DFT results

Formula; Space group; Functional; Result; experimental value
Ti4AuZn; C2/m; PET-OMat-S (machine-learned potential); "shear modulus (Hill average) 47.77 GPa; Young's modulus (Hill average) 126.1 GPa; highest zone-centre vibration of the computed cell 300.4 cm⁻¹"; -
In8N2SbPAs4; P1; PET-MAD-S 1.6 (machine-learned potential); "shear modulus (Hill average) 25.96 GPa; Young's modulus (Hill average) 68.58 GPa; highest zone-centre vibration of the computed cell 464.8 cm⁻¹; energy of mixing from In4NPAs2 and In4NSbAs2 in the Cm structure 4.876 meV/atom"; -
Mg2SeS; Cm; DFT (PBEsol); "shear modulus (Hill average) 16.07 GPa; Young's modulus (Hill average) 43.79 GPa; energy of mixing from MgSe and MgS in the P63mc structure 3.128 meV/atom; Poisson's ratio (Hill average) 0.362; longitudinal speed of sound in a polycrystal 5.215 km/s; transverse speed of sound in a polycrystal 2.425 km/s"; -
Cd2HgSeTe2; P3m1; DFT (PBEsol); "shear modulus (Hill average) 13.62 GPa; Young's modulus (Hill average) 37.04 GPa; elastic constant C11 66.02 GPa; elastic constant C12 34.54 GPa; elastic constant C13 30.92 GPa; elastic constant C33 70.49 GPa"; -
Ga2SSe; P-6m2; MACE-MPA-0+D3(BJ) (machine-learned potential); "shear modulus (Hill average) 21.52 GPa; Young's modulus (Hill average) 54.33 GPa; elastic constant C11 105.7 GPa; elastic constant C12 33.04 GPa; elastic constant C13 14.26 GPa; elastic constant C33 44.90 GPa"; -
ZrGeSi4N8; Pm; PET-OMAD-S (machine-learned potential); "shear modulus (Hill average) 59.54 GPa; Young's modulus (Hill average) 162.0 GPa; highest zone-centre vibration of the computed cell 1019 cm⁻¹; Poisson's ratio (Hill average) 0.361; longitudinal speed of sound in a polycrystal 8.389 km/s; transverse speed of sound in a polycrystal 3.915 km/s"; -
Si3GeSn2; I-4m2; MACE-MPA-0 (machine-learned potential); "shear modulus (Hill average) 27.96 GPa; Young's modulus (Hill average) 73.79 GPa; elastic constant C11 107.1 GPa; elastic constant C12 39.58 GPa; elastic constant C13 55.48 GPa; elastic constant C33 98.53 GPa"; -
YLuB4C4; P4/m; PET-MAD-S 1.6 (machine-learned potential); "shear modulus (Hill average) 101.7 GPa; Young's modulus (Hill average) 252.3 GPa; highest zone-centre vibration of the computed cell 1237 cm⁻¹; energy of mixing from YB2C2 and LuB2C2 in the P4/mbm structure 2.038 meV/atom; Poisson's ratio (Hill average) 0.240; longitudinal speed of sound in a polycrystal 7.114 km/s"; -
HfZrN2; P4/mmm; PET-OMat-S (machine-learned potential); "shear modulus (Hill average) 131.7 GPa; Young's modulus (Hill average) 335.4 GPa; energy of mixing from ZrN and HfN in the Fm-3m structure 1.505 meV/atom; Poisson's ratio (Hill average) 0.274; longitudinal speed of sound in a polycrystal 6.374 km/s; transverse speed of sound in a polycrystal 3.559 km/s"; -
ZrSnGe2O8; P-1; DFT (PBEsol); "shear modulus (Hill average) 122.8 GPa; Young's modulus (Hill average) 313.8 GPa; highest zone-centre vibration of the computed cell 727.8 cm⁻¹; Poisson's ratio (Hill average) 0.277; longitudinal speed of sound in a polycrystal 7.735 km/s; transverse speed of sound in a polycrystal 4.293 km/s"; -
Al3GaP4; Pm; GFN1-xTB (tight binding); "shear modulus (Hill average) 36.48 GPa; Young's modulus (Hill average) 91.76 GPa; Poisson's ratio (Hill average) 0.258; Vickers hardness (empirical estimate) 5.509 GPa; longitudinal speed of sound in a polycrystal 6.518 km/s; transverse speed of sound in a polycrystal 3.725 km/s"; -
Ta4CP3; Pm-3m; PET-OMat-S (machine-learned potential); "shear modulus (Hill average) 80.48 GPa; Young's modulus (Hill average) 211.2 GPa; highest zone-centre vibration of the computed cell 389.7 cm⁻¹"; -
BaSrZr2O6; Fm-3m; SevenNet-0 (machine-learned potential); "shear modulus (Hill average) 87.36 GPa; Young's modulus (Hill average) 220.6 GPa; elastic constant C11 298.2 GPa; elastic constant C12 83.29 GPa; elastic constant C44 76.03 GPa; highest zone-centre vibration of the computed cell 804.2 cm⁻¹"; -
Sc4AlInN6; Pm; PET-OMat-S (machine-learned potential); "shear modulus (Hill average) 123.5 GPa; Young's modulus (Hill average) 305.3 GPa; highest zone-centre vibration of the computed cell 661.4 cm⁻¹; energy of mixing from Sc2InN3 and Sc2AlN3 in the P21/m structure 25.42 meV/atom"; -
zinc-blende gallium antimonide; -; PET-OMat-S (machine-learned potential); "shear modulus (Hill average) 30.31 GPa; Young's modulus (Hill average) 74.43 GPa; elastic constant C11 74.32 GPa; elastic constant C12 31.20 GPa; elastic constant C44 38.08 GPa; Poisson's ratio (Hill average) 0.228"; shear modulus 34.2 GPa (isotropic average of measured elastic constants), Young's modulus 76 GPa (sphalerite), C11 88.3 GPa, C12 40.33 GPa (cubic, single crystal, 298 K), C44 43.4 GPa, Poisson's ratio 0.3 (sphalerite)
AlGa3As4; Pm-3m; PET-MAD-S 1.6 (machine-learned potential); "shear modulus (Hill average) 38.37 GPa; Young's modulus (Hill average) 99.79 GPa; energy of mixing from AlAs and GaAs in the Fm-3m structure 1.382 meV/atom"; -
Cd4S2SeTe; R3m; MACE-MPA-0 (machine-learned potential); "shear modulus (Hill average) 13.28 GPa; Young's modulus (Hill average) 36.01 GPa; elastic constant C11 62.97 GPa; elastic constant C12 31.26 GPa; elastic constant C13 28.82 GPa; elastic constant C33 71.11 GPa"; -
Pb2HfRuO6; P4/mmm; MACE-MPA-0 (machine-learned potential); "shear modulus (Hill average) 69.98 GPa; Young's modulus (Hill average) 185.1 GPa; elastic constant C11 263.3 GPa; elastic constant C12 141.6 GPa; elastic constant C13 116.3 GPa; elastic constant C33 287.3 GPa"; -
Hf3CN2; Immm; PET-MAD-S 1.6 (machine-learned potential); "shear modulus (Hill average) 156.6 GPa; Young's modulus (Hill average) 381.5 GPa; Poisson's ratio (Hill average) 0.218; longitudinal speed of sound in a polycrystal 5.705 km/s; transverse speed of sound in a polycrystal 3.426 km/s; elastic Debye temperature 493.7 K"; -
antifluorite magnesium silicide; -; MACE-MPA-0+D3(BJ) (machine-learned potential); "shear modulus (Hill average) 35.74 GPa; Young's modulus (Hill average) 88.27 GPa; elastic constant C11 106.6 GPa; elastic constant C12 29.99 GPa; elastic constant C44 34.12 GPa; Poisson's ratio (Hill average) 0.235"; shear modulus 47.6 GPa (single crystal, isotropic average of measured single-crystal elastic constants), Young's modulus 120 GPa (antifluorite), C11 121 GPa (300 K), C12 22 GPa (300 K), C44 46.4 GPa (single crystal, 298 K, adiabatic), Poisson's ratio 0.18
Mg2TiGeO6; R3; rigid-ion Morse (force field); "shear modulus (Hill average) 89.41 GPa; Young's modulus (Hill average) 230.6 GPa; highest zone-centre vibration of the computed cell 818.1 cm⁻¹"; -
Fe2Ni3; C2/m; EAM (force field); "shear modulus (Hill average) 83.71 GPa; Young's modulus (Hill average) 218.4 GPa; Poisson's ratio (Hill average) 0.304; longitudinal speed of sound in a polycrystal 5.746 km/s; transverse speed of sound in a polycrystal 3.048 km/s; elastic Debye temperature 461.6 K"; -
Sb2SSeTe; R3m; MACE-MPA-0+D3(BJ) (machine-learned potential); "shear modulus (Hill average) 18.70 GPa; Young's modulus (Hill average) 49.17 GPa; elastic constant C11 75.23 GPa; elastic constant C12 30.04 GPa; elastic constant C13 34.15 GPa; elastic constant C33 54.60 GPa"; -
ScSbSe2Te; R3m; PET-OMAD-S+D3(BJ) (machine-learned potential); "shear modulus (Hill average) 28.90 GPa; Young's modulus (Hill average) 72.78 GPa; elastic constant C11 86.25 GPa; elastic constant C12 24.93 GPa; elastic constant C13 35.10 GPa; elastic constant C33 92.15 GPa"; -